Calculated properties

HfZr₃O (space group Pm3̄m, no. 221) / DFT (r2SCAN) / mean atomic volume 19 Å³/atom
CuAsSe (space group Pbcn) / DFT (r2SCAN) / mean atomic volume 21 Å³/atom; vs observed: volume 21.29 Å³/atom (diffraction)
Cs₂KLi₂SiSe₂ (space group P4̄2m, no. 111) / r2SCAN+rVV10 / mean atomic volume 29 Å³/atom
Na3TeF (space group Pm-3m) / DFT (r2SCAN) / mean atomic volume 20 Å³/atom
ScInS₂ (space group R3̄m, no. 166) / r2SCAN+rVV10 / mean atomic volume 22 Å³/atom
Cs₂ZnGeSe₄ (space group I4̄2m, no. 121) / HSE06+D3 / mean atomic volume 29 Å³/atom
Na2Li9MgV11SiO36 (space group P1) / DFT (r2SCAN) / mean atomic volume 12 Å³/atom
wulfenite (lead molybdenum oxide) / r2SCAN+U / mean atomic volume 15 Å³/atom; vs observed: volume 14.90 Å³/atom (diffraction)
FeCoNi2 (space group P4/mmm) / DFT (r2SCAN) / mean atomic volume 11 Å³/atom
Ni6VO8 (space group Fm-3m) / r2SCAN+U / mean atomic volume 10 Å³/atom
Rb₂SeS₄ (space group C2, no. 5) / HSE06+D3 / mean atomic volume 31 Å³/atom
Sn3NbOF11 (space group P1) / DFT (r2SCAN) / mean atomic volume 16 Å³/atom